DFT results

Q: What does r2SCAN+rVV10, averaged at 300 K give for 6R-lead iodide (R3̄m)?
A: The average hole effective mass is 1.045 m₀.

Task: estimate the phonons alone in PBEsol, at 300 K result for CaCeSi₄ (P6/mmm).
Answer: electron MFP at 300 K 5.7 nm

Task: estimate the hybrid DFT (HSE06) result for Hg2AlPSe2 (Cmc21).
Answer: formation energy from the elements -0.48 eV atom⁻¹

Q: What does r2SCAN+rVV10 give for CsMgSb (P4/nmm)?
A: The calculated minimum vertical gap between the valence and conduction bands is 1.21 eV.

Q: What does r2SCAN+rVV10 give for SrNb₂WSe₆ (P6̄2m)?
A: The calculated density is 6.37 g cm⁻³ and the crystal binding energy relative to isolated atoms is 5.18 eV atom⁻¹.

Q: What does hybrid DFT (HSE06) give for Li2MoO3(TeO3) (R3)?
A: The calculated minimum vertical gap between the valence and conduction bands is 3.66 eV.

Task: estimate the DFT (r2SCAN) result for PdAg₄Zn₄In (P4mm).
Answer: energy above the convex hull of competing phases 49 meV atom⁻¹ and density of states at the Fermi level 0.24 per eV per atom

Q: What does DFT (r2SCAN) give for LaY₂Ni₂ (Cmmm)?
A: The calculated density is 6.12 g cm⁻³, the energy above the convex hull of competing phases is 39 meV atom⁻¹, the crystal binding energy relative to isolated atoms is 4.56 eV atom⁻¹ and the density of states at the Fermi level is 0.85 per eV per atom.

Task: estimate the DFT (r2SCAN) result for U2Os3Ga (P63/mmc).
Answer: average volume per atom 17.4 Å³/atom

Q: What does phonons alone in r2SCAN, at 300 K give for PrPd₂Si₂ (I4/mmm)?
A: The electron λ_mfp (300 K, r2SCAN) is 8.9 nm.

Task: estimate the DFT-PBEsol result for Zr2Ta5In (P4/mmm).
Answer: net spin moment 0.00 μ_B/atom

Q: What does DFT (r2SCAN) give for TaSn2 (Fddd)?
A: The average volume per atom is 22.4 Å³/atom.
Experiment gives TaSn2 (Fddd) a volume of 22.04 Å³/atom (diffraction).